Computed values

According to DFT (r2SCAN), MgAl₆C₃O₄ (R3) has an E_f of -1.6 eV/atom.
At the r2SCAN+D4 level, Zn2SiSb2I2 (P-4m2) shows an E_f of -0.3 eV/atom.
According to BEEF-vdW, intermetallic PrPdCu₄ (F4̄3m) (remark: 4f levels left out) has a theoretical bandgap of 0.0 eV.
According to r2SCAN+rVV10, a (101̄1)-oriented surface of ThNi₂H₂ (thorium nickel hydride) (P6/mmm) (no spin) has an E_surf of 1.6 J m-2.
According to DFT (PBE), the (0001) surface of LaThRu4 (P-3m1) has an E_surf of 1.3 J m-2.
At the r2SCAN+rVV10 level, AlOBr (Pmmn) shows a theoretical bandgap of 4.9 eV.
At the DFT (r2SCAN) level, Ba5Nb2O10 (C2221) shows an average volume per atom of 17 A^3/atom.
At the rev-vdW-DF2 level, K₂HfI₆ (potassium hafnium iodide) (R3̄) shows a crystallographic density Dx of 4.62 g/cm³.
At the PET-MAD, on structures that it relaxed and DFT didn't level, the intermetallic Ti₂Nb₂CuZn (001) surface (Pmma) (remark: on (001), nearest to Cu) shows an activation energy for dissociative chemisorption of H₂(g) (ML potential energies and geometries) of 0.16 eV, a H₂ dissociation TS energy from a machine-learning potential on structures it optimized of 0.16 eV and a dissociative adsorption energy of H₂ with fragments on neighboring sites, relaxed and evaluated with a machine-learned potential of -1.30 eV.
At the DFT (r2SCAN) level, RbBF4 (P-43m) shows a theoretical bandgap of 8.4 eV.
At the VASP (PBEsol) level, WS2, doped with 10^20.55 cm⁻³ Nb, grown at 1100 °C with anion share 0.85 (remark: in holes, at the solubility limit) shows a log10 of the doping limit in cm⁻³ of 20.95.
According to DFT (PBEsol), grossite (CA2) has an average volume per atom of 12 A^3/atom. When CaAl4O7 (C2/c) is measured, the volume is 12.43 Å³/atom (diffraction).